At the r²SCAN level, a (001)-oriented potassium metal surface [Im-3m] (10.4 Å thick) (remark: doubtful: it includes the strain energy of another functional's geometry) shows a surface energy per unit area of 0.12 J m-2. Experiment gives K (Im-3m) a mean surface energy of 0.12 J/m².
At the MACE-MPA-0+D3(BJ) (machine-learned potential) level, GaBiO3 [C2/m] shows a mean atomic volume of 13.6 Å³/atom.
At the HSE06 level, the (110) surface of rock-salt CaTe [Fm-3m] (15.6 Å film) shows an E_vac − E_CBM of 2.59 eV. Experimentally, CaTe (Fm-3m) has an electron affinity of 3.53 eV (temperature dependence of conductivity and thermionic emission).
According to MACE-MPA-0 (machine-learned potential), In2Co4ZrHfSc2 [Amm2] has a shear modulus (VRH average) of 39.71 GPa, a Hill-averaged Young's modulus of 105.4 GPa, a highest Γ-point phonon frequency of the simulation cell of 207.0 cm⁻¹ and a mixing energy relative to ScZrCo2In and ScHfCo2In in the Cmmm structure of 1.484 meV per atom.
At the PBEsol level, a (010)-oriented ZrGeSi surface [Fdd2] (4.6 Å thick) shows a calculated E_gap of 0.00 eV.
At the HSEsol level, a (10-10)-oriented SnKAs surface [P63mc] (7.1 Å thick) shows a calculated E_gap of 0.74 eV. Experiment gives bulk SnKAs (P63mc) an optical gap of 0.65 eV (from a Tauc plot for an indirect gap, at an unstated temperature, by diffuse reflectance).
At the TPSS level, GeSb2Se2Te2 [R3m] shows a CBM effective mass of 0.14 m₀.
According to PBEsol, ZrCe3O8 [Pm-3m] has a mean atomic volume of 12.5 Å³/atom.
At the mBJ level, CsK3Se6 [Cm] shows a calculated E_gap of 1.34 eV.
According to PBE, a (11-20)-oriented NiHI surface [P63/mmc] (8.8 Å thick) has a calculated E_gap of 0.00 eV.
According to PBE, a (110)-oriented ZrHfCN surface [P4/mmm] (4.6 Å thick) has an average nearest-neighbor distance ⟨dNN⟩ of 2.228 Å, a distance between the top and bottom atomic planes of the slab of 2.424 Å and a minimum nearest-neighbour distance of 2.159 Å.
According to HSE06, a nanosheet of ScGe2SbSe5 [P3m1] (1-layer slab) has a calculated minimum direct band gap of 1.089 eV.
According to PBE+D3(BJ), a nanosheet of γ-gallium(II) selenide (2-layer) has an energy of cleavage of 0.31 J m-2.
At the PBEsol level, the (001) surface of Ta2NbC3 [I4/mmm] (6.7 Å film) shows a DOS within ~0.2 eV of EF of 0.385 states/eV per atom.
At the PBEsol level, a (10-10)-oriented 4H-silicon carbide surface (10.7-Å-thick slab passivated with hydrogen) shows an ionization energy of 4.97 eV.
According to PET-OMAD-S (machine-learned potential), neutral N_C in Zr2Hf2CN3 [P-6m2] (32-atom supercell, referenced to the pure elements) has a defect formation energy of -2.40 eV.